{"compound": "HfVNb2Si8", "space_group": "Imm2", "method": "DFT (PBE)", "N(E) within ~0.4 eV of E_F [states/eV per atom]": 0.445}
{"compound": "Hf1 O9 Sn3 Zr2", "space_group": "Cmmm", "method": "SevenNet-l3i5 (machine-learned potential)", "lowest optical-branch frequency at the BZ center (negative for an imaginary mode) [cm-1]": -166.1}
{"compound": "N2 Nb1 Ta1", "space_group": "Imm2", "system": "+2.4% biaxial strain in (001), no Poisson relaxation", "method": "DFT (PBEsol)", "nearest-neighbor distance averaged over all atoms [angstrom]": 2.240, "minimum first-shell coordination distance d_min of Nb [angstrom]": 2.239, "maximum first-shell Nb–neighbour separation r_max [angstrom]": 2.264}
{"compound": "S1 Se3 W2", "system": "2D form, uniaxial strain ε_xx = +1%, x ∥ shortest lattice vector", "method": "WC", "calculated E_g^dir [eV]": 1.580}
{"compound": "Hf2 S4 Se3 Te1 Ti2", "system": "2D form", "method": "DFT-LDA", "remark": "doubtful", "electron work function [eV]": 5.60}
{"compound": "Hf2 O8 Ti1 V1", "space_group": "C222", "method": "DFT (PBEsol)", "highest spin moment of any atom [Bohr magnetons]": 0.750}
{"compound": "O3 Pb1 Ti1", "space_group": "Amm2", "method": "DFT (PBE)", "heat of formation [eV atom⁻¹]": -2.30, "observed": "O3 Pb1 Ti1 (tetragonal, P4mm): formation enthalpy -1145.2 kJ/mol (298 K)"}
{"compound": "Al2 As1 Sb1", "space_group": "R3m", "system": "biaxially strained by +2.4% in the (101̄0) plane", "method": "DFT (r2SCAN)", "volume per atom [A^3/atom]": 27.0}
{"compound": "Ge2 Ta1 Ti1", "space_group": "R3̄m", "method": "DFT (PBEsol)", "volume per atom [A^3/atom]": 17.2}
{"compound": "rock-salt YAs", "method": "revTPSS", "N(E) within ~0.2 eV of E_F [states/eV per atom]": 0.110, "VRH shear modulus G [GPa]": 54.64, "Young's modulus E in the Hill approximation [GPa]": 133.3, "elastic stiffness constant C11 [GPa]": 195.8, "elastic stiffness constant C12 [GPa]": 21.16, "elastic stiffness constant C44 [GPa]": 39.55}
{"compound": "Au1 Rb1 Se1", "space_group": "Cmcm", "system": "biaxially strained by +3% in the (001) plane", "method": "DFT-LDA", "energy difference ΔE with respect to the unstrained lattice [meV per atom]": 6.670, "avg. in-plane stress (+ = tension) [GPa]": 1.102}
{"compound": "Hg3 S2 Te1", "space_group": "P3m1", "system": "lattice parameters set to Cd₃S₂Te values", "method": "PBE0", "calculated electronic band gap [eV]": 0.00}
{"compound": "paraelectric LiNbO₃", "method": "WC", "calculated electronic band gap [eV]": 2.53, "observed": "LiNbO3 (trigonal, R3c): band gap 4.2 eV (single crystal)"}
{"compound": "trigonal Se", "space_group": "P3221", "method": "rVV10", "m_e* [m_e]": 0.13}
{"compound": "Cd1 F8 Mg3", "space_group": "P2/m", "method": "SevenNet-l3i5 (machine-learned potential)", "volume per atom [A^3/atom]": 12.5}
{"compound": "Al5P4As", "space_group": "I-4", "system": "+1.2% uniaxial strain along [001]", "method": "PET-MAD-S 1.6 (machine-learned potential)", "volume per atom [A^3/atom]": 21.1}
{"compound": "Ge3Si", "space_group": "P-6m2", "system": "+2% uniaxial strain along [0001]", "method": "DFT (PBE)", "remark": "doubtful: the gap is so narrow that the bands may be crossed or inverted", "calculated E_g^dir [eV]": 0.024}
{"compound": "Cr3 N8 Nb2 Ti3", "space_group": "Pm", "method": "DFT (PBEsol)", "magnetic moment per atom [μ_B/atom]": 0.38}
{"compound": "Co1 Na1 O2", "space_group": "Pmmn", "method": "PBEsol0", "highest spin moment of any atom [Bohr magnetons]": 1.933}
{"compound": "HgZn4S5", "space_group": "I-4m2", "method": "Stillinger-Weber (force field)", "elastic stiffness constant C44 [GPa]": 21.98, "ν (Hill average)": 0.373, "longitudinal wave velocity of the polycrystalline aggregate [km s⁻¹]": 4.535, "polycrystalline transverse sound velocity [km s⁻¹]": 2.040, "Debye temperature from elastic constants [K]": 249.2}
{"compound": "Heusler LuCu₂In", "system": "[110], [001] shear strain component = +2.25%", "method": "PET-MAD-S 1.6 (machine-learned potential)", "energy difference ΔE with respect to the unstrained lattice [meV per atom]": 1.574, "shear component of the stress tensor [GPa]": 1.321}
{"compound": "Mg1 O2 Zn1", "space_group": "P3m1", "system": "biaxially strained by -2% in the (0001) plane", "method": "PET-MAD-S 1.6 (machine-learned potential)", "energy difference ΔE with respect to the unstrained lattice [meV per atom]": 6.482, "avg. in-plane stress (+ = tension) [GPa]": -4.527}
{"compound": "B1 Sc3 Sn1", "space_group": "Pm3̄m", "method": "DFT (PBEsol)", "VRH shear modulus G [GPa]": 73.32, "Young's modulus E in the Hill approximation [GPa]": 172.5, "elastic stiffness constant C11 [GPa]": 208.9, "elastic stiffness constant C12 [GPa]": 28.83, "elastic stiffness constant C44 [GPa]": 63.90, "ν (Hill average)": 0.176}
{"compound": "In1 P1", "system": "biaxially strained by -2% in the (001) plane", "method": "PET-OMat-S+D3(BJ) (machine-learned potential)", "remark": "without LO-TO splitting", "highest optical phonon frequency at Γ [cm-1]": 308, "observed": "In1 P1 (F-43m): highest zone-centre phonon 304 cm⁻¹ (at room temperature, by Raman scattering, on a single crystal)"}
{"compound": "C14 ZrOs₂", "system": "biaxially strained by -2.4% in the (0001) plane", "method": "LAK", "N(E) within ~0.4 eV of E_F [states/eV per atom]": 0.754}
{"compound": "CdAgCu", "space_group": "Imma", "method": "PET-MAD-S 1.6 (machine-learned potential)", "VRH shear modulus G [GPa]": 28.85, "Young's modulus E in the Hill approximation [GPa]": 78.08}
{"compound": "Ge4 Si1 Sn1", "space_group": "Imm2", "system": "biaxially strained by -2% in the (001) plane", "method": "DFT (PBEsol)", "maximum first-shell Si–neighbour separation r_max [angstrom]": 2.549, "lattice strain perpendicular to the (001) planes [%]": 1.629}
{"compound": "Cr1 Mn1 S1 Te1", "space_group": "P3m1", "method": "DFT (PBE)", "N(E) within ~0.2 eV of E_F [states/eV per atom]": 0.537, "mean magnitude of the group velocity on the Fermi surface [10⁵ m/s]": 2.653, "near-E_F spin polarization [%]": -63.26, "highest spin moment of any atom [Bohr magnetons]": 3.423}
{"compound": "Co4 Ta1 W1", "space_group": "F4̄3m", "system": "ferromagnetic", "method": "r2SCAN+rVV10", "calculated electronic band gap [eV]": 0.00}
{"compound": "Cu1 Fe1 Mo1 Zn1", "space_group": "P4mm", "method": "DFT (PBEsol)", "N(E) within ~0.2 eV of E_F [states/eV per atom]": 0.610, "mean magnitude of the group velocity on the Fermi surface [10⁵ m/s]": 3.473, "near-E_F spin polarization [%]": -34.91, "highest spin moment of any atom [Bohr magnetons]": 2.412}
{"compound": "Pb3 Se2 Sn2 Te3", "space_group": "I4mm", "system": "6 GPa", "method": "DFT (PBE)", "remark": "doubtful", "minimum first-shell coordination distance d_min of Pb [angstrom]": 2.933}
{"compound": "B2 TiCo", "method": "LDA (VWN)", "remark": "doubtful", "N(E) within ~0.2 eV of E_F [states/eV per atom]": 1.427, "mean magnitude of the group velocity on the Fermi surface [10⁵ m/s]": 3.063}